Simulation summary

formula & space group & case & method & remark & result & experimental value \\
\hline
Ga4AlAs5 & R3m & In substituting for Ga (site 1 of 4), 1 in 12 & PBE0@PBE & - & computed largest eigenvalue gap in the neighborhood of the Fermi level 1.647 eV; computed HOMO-LUMO gap 1.647 eV & Al0.2Ga0.8As (alloy, F-43m): band gap = 1.76 eV (film, low temperature, -400 mV bias, photocurrent onset) \\
Al$_{3}$Ga$_{3}$P$_{4}$As$_{2}$ & Pmm2 & - & HSE03 & - & computed largest eigenvalue gap in the neighborhood of the Fermi level 1.860 eV; computed HOMO-LUMO gap 1.860 eV & - \\
ordered WSe$_{1.5}$Te$_{0.5}$ & P3m1 & - & DFT-LDA & - & computed largest eigenvalue gap in the neighborhood of the Fermi level 0.680 eV; computed HOMO-LUMO gap 0.680 eV & - \\
ZnS & R3m & substitutional gallium on the zinc site (Ga$_\text{Zn}$) (site 3 of 4), 1 of 16 replaced & r²SCAN & doubtful: the moment doesn't fit the electron count, so bands are partly filled on this k-mesh & computed largest eigenvalue gap in the neighborhood of the Fermi level 2.047 eV; computed HOMO-LUMO gap 0.000 eV & undoped ZnS (β, F-43m): band gap = 3.6 eV (0 K) \\
H$_{2}$Cd$_{2}$O$_{2}$BrCl & P3m1 & - & HSE & - & computed largest eigenvalue gap in the neighborhood of the Fermi level 2.982 eV; computed HOMO-LUMO gap 2.982 eV & - \\
wurtzite CdSe & P6$_{3}$mc & substitutional arsenic on the selenium site (As$_\text{Se}$), 1 of 18 replaced & GGA-PBE & - & computed largest eigenvalue gap in the neighborhood of the Fermi level 0.389 eV; computed HOMO-LUMO gap 0.000 eV & undoped CdSe (P63mc): band gap = 1.8 eV (0 K) \\
BiSb$_{3}$Te$_{4}$Se$_{2}$ & - & freestanding sheet & HSEsol & - & computed largest eigenvalue gap in the neighborhood of the Fermi level 1.188 eV; computed HOMO-LUMO gap 1.188 eV & - \\
ordered In$_{0.5}$Al$_{0.5}$Sb & R3m & substitutional germanium on the antimony site (Ge$_\text{Sb}$) (next to 3 Al and 1 In), 1 of 14 replaced & GGA-PBEsol & - & computed largest eigenvalue gap in the neighborhood of the Fermi level 0.450 eV; computed HOMO-LUMO gap 0.000 eV & - \\
ZrSiO$_{4}$ & Imm2 & substitutional antimony on the zirconium site (Sb$_\text{Zr}$), -1.5% biaxial strain in the (110) plane (indexed on the ordered cell), 12.5% Sb doping & GGA-PBEsol & - & computed largest eigenvalue gap in the neighborhood of the Fermi level 2.831 eV; computed HOMO-LUMO gap 0.574 eV & undoped ZrSiO4 (body-centred tetragonal, I41/amd): band gap = 6.5 eV (approximate) \\
ordered Hf$_{0.75}$Ti$_{0.25}$O$_{2}$ & I$\bar{4}$2m & neutral hafnium vacancy defect (v$_\text{Hf}$) (4-fold site), 24-atom host supercell & r2SCANh & - & computed largest eigenvalue gap in the neighborhood of the Fermi level 4.385 eV; computed HOMO-LUMO gap 0.000 eV & - \\
S & P3$_{2}$21 & substitutional arsenic dopant (As$_\text{S}$), 1 of 27 replaced & HSE06@PBE & doubtful & computed largest eigenvalue gap in the neighborhood of the Fermi level 1.720 eV & undoped S (orthorhombic, Fddd): band gap = 2.6 eV \\
CrNaS$_{2}$ & R$\bar{3}$m & -3% biaxial strain in the (0001) plane & HSEsol & - & computed largest eigenvalue gap in the neighborhood of the Fermi level 2.245 eV; computed HOMO-LUMO gap 2.245 eV; maximum local spin moment 3.057 Bohr magnetons & unstrained CrNaS2 (O3-type layered, rhombohedral, R-3m): ordered moment = 3 μB (for Cr, quoted experimental value) \\